## Cs2PtI6 (Fm-3m), Fe-on-Pt substitution (FePt), 1/4 substitution
PET-OMat-S (machine-learned potential) results
energy of substitution: 0.70 eV

## IrPt2PdSi4 (Pm), Al-on-Si substitution (AlSi) (site 4 of 4), x_Al = 12.5%
PBE results
density of states within about 0.4 eV of the Fermi energy: 0.234 states/eV per atom

## rutile (TiO2), (001) face, slab thickness = 8.8 Å
HSE03 results
computed energy gap: 3.81 eV
experiment: bulk TiO2 (rutile, P42/mnm): band gap 2.9 eV (indirect)

## ordered GaTe0.25Se0.75 (Cm)
LDA results
CBM effective mass: 0.10 mₑ

## MgGa2O4 (I41/amd), Cu-on-Mg substitution (CuMg), 1/4 substitution
SevenNet-0 (machine-learned potential) results
energy of substitution: 4.79 eV

## K4ZnCSe (R3m), (11-20) surface, 8.3 Å film
PBE results
mean nearest-neighbor separation: 2.610 Å
vertical distance between the film's topmost and bottommost nuclei: 7.784 Å
shortest interatomic distance: 1.847 Å

## Ba2SrP2O8 (R-3m), neutral He in an interstitial position (He_i), supercell of 26 atoms
PBEsol results
computed largest energy gap near the Fermi level: 5.441 eV
computed energy gap between occupied and unoccupied states: 5.441 eV

## Fe2P-type BaCl2(10-10), slab thickness = 6.9 Å
PBEsol results
surface energy: 0.31 J/m²

## BP (P63/mmc), 2D sheet, 2 layers thick
HSEsol results
computed minimum direct energy gap: 0.768 eV
experiment: BP (F-43m): smallest direct gap 4.25 eV (film, photo- and electroreflectance)

## MgCdCr4Se8 (F-43m)
LDA (VWN) results
net magnetization: 0.86 μ_B/atom

## InAlAsSb (P3m1), (11-20) surface, 4.3 Å film
PBEsol results
electron affinity (EA): 3.77 eV

## alpha-quartz SiO2 (P3121), (10-10) surface, 5.7 Å film
r²SCAN results
surface energy: 2.17 J/m²
experiment: surface energy 1.03 J/m² (quartz, single crystal, (10-10) face, fracture surface energy)

## α-quartz GeO2(0001) (P3121), slab thickness = 9.5 Å
r²SCAN+SOC results
electron affinity (EA): 4.65 eV

## TaNb2AlCN3 (Pmm2)
LDA (VWN) results
computed energy gap: 0.00 eV

## InGaO3(0001) (R-3), slab thickness = 14.1 Å
PBE0@PBE results
electron affinity (EA): 3.79 eV

## AgIr3 (Pm-3m)
PBEsol results
density: 19.44 g/cm³
mean nearest-neighbor separation: 2.745 Å
unit cell dimension a: 3.882 Å
avg. distance from Ir to its 12 NNs: 2.745 Å
avg. distance from Ag to its 12 NNs: 2.745 Å

## Al3PAs2 (P3m1), (11-20) surface, 9.9 Å film
PBE results
computed energy gap: 0.84 eV

## ordered In0.5Al0.5Sb (Pmn21), neutral Sb-on-Al antisite defect (SbAl), 32-atom cell, μ_i = μ_i(pure element)
PET-OMat-S (machine-learned potential) results
E_form: 1.30 eV

## ZrMoS4 (Pmmn), sheet, 2 layers
LDA results
WF: 6.31 eV

## OsRu3B8 (Amm2), neutral N interstitial, 36-atom cell
r²SCAN results
density of states within about 0.4 eV of the Fermi energy: 0.191 states/eV per atom

## SrS, (001) slab, approx. thickness 12 Å, Pb instead of the outermost Sr
revPBE results
electron affinity (EA): 3.10 eV

## 15R-SiC, N-on-C substitution (NC) (site 2 of 5), 1/20 substitution
PBE+D4 results
remark: doubtful: it includes the strain energy of another functional's geometry
energy of substitution: -0.20 eV

## CuInPI(11-20) (R3m), slab thickness = 18.6 Å
HSE06+D4 results
computed minimum direct energy gap: 1.794 eV

## rutile VO2 (P42/mnm), neutral vacancy on the vanadium sublattice (v_V), supercell of 24 atoms
PBEsol results
density of states within about 0.4 eV of the Fermi energy: 0.383 states/eV per atom
spin polarization ratio near the Fermi energy: 9.38 %
max. atomic spin moment m_s: 0.248 Bohr magnetons